DFT results

| Compound | Symmetry | experimental value | Functional | Result |
|---|---|---|---|---|
| C8N4S2 | Imm2 | - | r²SCAN+rVV10 | magnetic moment 0.00 μ_B/atom |
| nickel gallium silicide (Ni₄GaSi) | Pmn2₁ | - | r2SCAN | V/N 11.0 A^3/atom |
| Na6MgSe3S | P63mc | - | r²SCAN+rVV10 | density 2.71 g/cm3; decomposition energy ΔEd (compound minus competing phases) 19 meV/atom; cohesive energy of the solid 3.11 eV atom⁻¹ |
| scandium zirconium chloride (ScZr₂Cl₇) | P312 | - | r²SCAN+rVV10 | V/N 24.6 A^3/atom |
| LiBO2 | Cmc21 | LiBO2 (P21/c): optical gap 7.56 eV (vacuum-UV transmission cutoff) | HSE06 | calculated Eg 9.02 eV |
| KVMoO6 | Cm | - | HSE06 | calculated Eg 4.20 eV |
| nickel mercury nitride (Ni₃HgN) | Pm3̄m | - | r²SCAN+rVV10 | V/N 11.2 A^3/atom |
| Co₂O₂(OH)₂·H₂O | P1 | - | r²SCAN+rVV10 | V/N 7.1 A^3/atom |
| VRhPt | Cmmm | - | r2SCAN | compression modulus 243 GPa |
| Lu3Ta2N6 | I4/mmm | - | r2SCAN | density 11.06 g/cm3; cohesive energy of the solid 6.74 eV atom⁻¹; DOS at the Fermi level 0.10 per eV per atom |
| KMoF4 | P21 | - | r2SCAN | max. AM spin splitting 0.05 eV; E(lowest non-altermagnetic order) − E(lowest altermagnetic order) 0.0 meV per magnetic atom |
| orthorhombic NaClO4 | Cmcm | cohesive energy 2.818 eV per atom | diffusion Monte Carlo on cohesion (with LDA's fixed nodes) | diffusion Monte Carlo cohesive energy 2.79 eV atom⁻¹ |
| NiTl₇OF | P3̄m1 | - | r2SCAN | E_f -0.42 eV atom⁻¹ |
| CuAu-ordered GaAlAs₂ | P4̄m2 | - | r2SCAN | density 4.48 g/cm3; decomposition energy ΔEd (compound minus competing phases) 4 meV/atom; cohesive energy of the solid 3.58 eV atom⁻¹ |
| Gd-Ni-Pt compound Gd₂NiPt | Amm2 | - | r2SCAN | E_f -0.80 eV atom⁻¹ |
| lithium rhodium boride (Li₅Rh₆B₄) | P4/mmm | - | r2SCAN | magnetic moment 0.00 μ_B/atom |
| lead aluminum bromide (Pb₂AlBr₇) | P1 | - | r²SCAN+rVV10 | magnetic moment 0.00 μ_B/atom |
| potassium palladium phosphide (K₂PdP₂) | Cmcm | volume 26.05 Å³/atom (diffraction) | r²SCAN+rVV10 | V/N 25.7 A^3/atom |
| CsTl₄ClF₄ | P1̄ | - | r²SCAN+rVV10 | E_f -1.91 eV atom⁻¹ |
| Hf-Pd-Zn compound HfPdZn | P6̄2m | - | r2SCAN | calculated Eg 0.00 eV |
| tetragonal YOF | P4/nmm | YOF (R-3m): formation enthalpy -1235 kJ/mol (powder, 298 K, oxide melt drop solution calorimetry) | HSE06 | E_f -4.04 eV atom⁻¹ |
| lithium vanadium sulfide (Li₃VS₄) | I4̄2m | - | HSE06 | calculated minimum direct band gap 2.83 eV |
| Ba3Co3O8 | P21/m | - | r²SCAN+U | maximum local magnetic moment 2.88 Bohr magnetons; saturation magnetization 0.00 T; energy gain of the FM state over the most stable alternative spin configuration -175 meV per magnetic atom |
| K3Gd2Ir2O8 | P2 | - | r2SCAN | V/N 15.3 A^3/atom |